DFT results

DFT-PBEsol run on Al4InN5 (R-3m) finished: single-crystal elastic constant C33 = 585.3 GPa, single-crystal elastic constant C44 = 157.2 GPa, polycrystalline Poisson's ratio ν (Hill average) = 0.204, polycrystalline longitudinal sound velocity = 9.481 km/s, transverse sound velocity v_t of the polycrystalline aggregate = 5.779 km/s, Debye temperature (elastic) = 909.4 K
DFT-PBE run on GeSb2Se4 (I-4m2), at 0.5 GPa finished: volume = 26 Å³ per atom
DFT (LDA) run on WZrS4 (P-6m2) (remark: doubtful) finished: electronic DOS in a window of about ±0.2 eV centered on the Fermi energy = 0.198 states/eV per atom
hybrid DFT (HSE06) run on CrOCl, sheet finished: highest spin moment of any atom = 2.900 μB
PBE+U run on CaNiCr3O8 (R-3m) finished: lattice parameter along the a axis = 5.876 angstrom, unit-cell parameter c = 16.91 angstrom
DFT (r2SCAN) run on AlB2-type lutetium diboride, -1.5% biaxial strain in the (0001) plane finished: volume = 11 Å³ per atom [experiment: unstrained LuB2 (P6/mmm): volume = 11.26 Å³/atom (diffraction)]
DFT-PBE run on GeSi2N4 (Pm), +1% biaxial strain in the (001) plane finished: lattice parameter along the a axis = 7.888 angstrom, cell parameter along the b axis = 3.025 angstrom, unit-cell parameter c = 7.818 angstrom, ρ = 3.802 g/cm^3, average nearest-neighbor distance = 1.768 angstrom, shortest Ge nearest-neighbour distance = 1.839 angstrom
DFT-PBEsol run on InGaAl2O6 (R3), -0.75% biaxial strain in the (0001) plane finished: lattice parameter along the a axis = 4.970 angstrom, unit-cell parameter c = 13.63 angstrom, ρ = 5.713 g/cm^3, average nearest-neighbor distance = 1.905 angstrom, shortest O nearest-neighbour distance = 1.860 angstrom, longest center-to-vertex distance in the O coordination polyhedron = 2.127 angstrom
GW (G0W0@PBE) run on B4 zinc monoxide, +1.6% uniaxial strain along [1-100] finished: calculated band gap = 1.9 eV [experiment: unstrained ZnO (wurtzite, P63mc): band gap = 3.37 eV]
PET-OMAD-S (machine-learned potential) run on Cd3Hg3SSe5 (P3m1) finished: incompressibility = 52 GPa
DFT-PBEsol run on CdZnO2 (P4/nmm) finished: volume = 14 Å³ per atom
DFT (r2SCAN) run on Ba2ZrTiO6 (Fm-3m), -1% biaxial strain in the (001) plane finished: volume = 14 Å³ per atom
WC run on MgZnO2 (P3m1), -3.6% biaxial strain in the (0001) plane finished: calculated band gap = 1.2 eV [experiment: MgZnO2 (alloy, P63mc): band gap = 4.5 eV (film)]
GW (G0W0@PBE) run on tin(IV) oxide (SnO2) (P4_2/nmc) finished: calculated band gap = 1.5 eV [experiment: SnO2 (phase not stated): band gap = 3.6 eV (macroscopic bulk)]
rev-vdW-DF2 run on PbSn5O6 (P4mm), +3% biaxial strain in the (001) plane (remark: doubtful) finished: E_strained − E_unstrained = 14.17 meV/atom
PBE+D3(BJ) run on Janus SnSSe finished: volume = 24 Å³ per atom
PET-OMat-S (machine-learned potential) run on Cd4S3Se (P3m1), -0.5% biaxial strain in the (0001) plane finished: volume = 27 Å³ per atom
DFT-PBEsol run on HfSnO4 (Cmmm), -2.4% uniaxial strain along [001] finished: E_strained − E_unstrained = 8.193 meV/atom, uniaxial normal stress (compression negative) = -8.788 GPa
DFT-PBE run on GaAlN2 (R3m), on the lattice of InAlN2 finished: VRH shear modulus G = 90.81 GPa, Young's modulus E in the Hill approximation = 198.2 GPa, single-crystal elastic constant C11 = 225.5 GPa, single-crystal elastic constant C12 = 25.14 GPa, single-crystal elastic constant C13 = 3.30 GPa
DFT-PBEsol run on Ge3Si5 (Amm2), +4.5% biaxial strain in the (001) plane, other dimensions held finished: E_strained − E_unstrained = 46.66 meV/atom, mean biaxial stress (tension positive) = 7.278 GPa
vdW-DF-C09 run on YAlSi (Cmcm) (remark: doubtful: it includes the strain energy of another functional's geometry) finished: E_form = -0.7 eV per atom
MACE-MPA-0 (machine-learned potential) run on LaGaO3 (Pm-3m), at 4 GPa finished: lowest optical phonon frequency at Γ (imaginary shown as negative) = 67.84 cm^-1
DFT-PBE run on HfSiO4 (F-43m), +2% biaxial strain in the (001) plane, other dimensions held finished: average nearest-neighbor distance = 1.706 angstrom, shortest Hf nearest-neighbour distance = 1.963 angstrom, longest center-to-vertex distance in the Hf coordination polyhedron = 1.963 angstrom
DFT-PBEsol run on Ag2ZnSnS4 (I-42m), +1.5% biaxial strain in the (110) plane finished: ε_⊥ (normal to the (110) plane) = -1.456 %